First-principles data

Formula & Space group & Theory & Mean atomic volume [Å3/atom] & experimental value \\
\hline
AsTeSe4 & C2/m & r2SCAN+D4 & 25.2 & - \\
Zn2MgAs2 & #164 & r2SCAN+rVV10 & 18.8 & - \\
LiCaSb & Pnma & r2SCANh & 24.6 & - \\
ordered Hf0.25Ti0.75N & #221 & r²SCAN & 10.1 & - \\
antimony selenoiodide & #62 & HSE06+D3 & 29.5 & volume 31.15 Å³/atom (diffraction) \\
SrCa3O4 & Cmmm & r²SCAN & 14.6 & - \\
Cu3AsSe4 & #31 & r2SCANh & 21.2 & - \\
Fe2KAs2 & #139 & r²SCAN & 21.6 & - \\
C14 HfFe2 & P63/mmc & r²SCAN & 14.4 & - \\
SrPtZn & Pnma & r²SCAN & 21.8 & - \\
Zr2CuSb3 & P-4m2 & PBEsol & 21.4 & volume 22.51 Å³/atom (diffraction) \\
SrLaTa2O3N3 & Cm & HSE06 & 13.2 & - \\
Ag6GeO8S & #141 & r²SCAN & 13.9 & volume 14.42 Å³/atom (diffraction) \\
V3C & Cmcm & r²SCAN & 10.7 & - \\
NiMn3P2 & #189 & r²SCAN & 12.3 & - \\
InAgSeS & #9 & r2SCAN+rVV10 & 25.8 & - \\
Zn2MgS3 & #36 & r2SCAN+rVV10 & 20.4 & - \\
Zn2CdTe3 & #44 & r²SCAN & 30.6 & - \\
BaH2O & #62 & r²SCAN & 14.0 & - \\
VAlLa2O6 & #14 & r2SCAN+U & 11.6 & - \\
Pb6ThLa & #123 & r²SCAN & 29.8 & - \\
BaGe3 & #194 & r²SCAN & 26.1 & - \\
Nb2Ni4O9 & #165 & r2SCAN+U & 10.6 & Nb2Ni4O9 (Pbcn): volume 10.57 Å³/atom (diffraction) \\
elpasolite InNaK2F6 & - & r²SCAN & 15.6 & - \\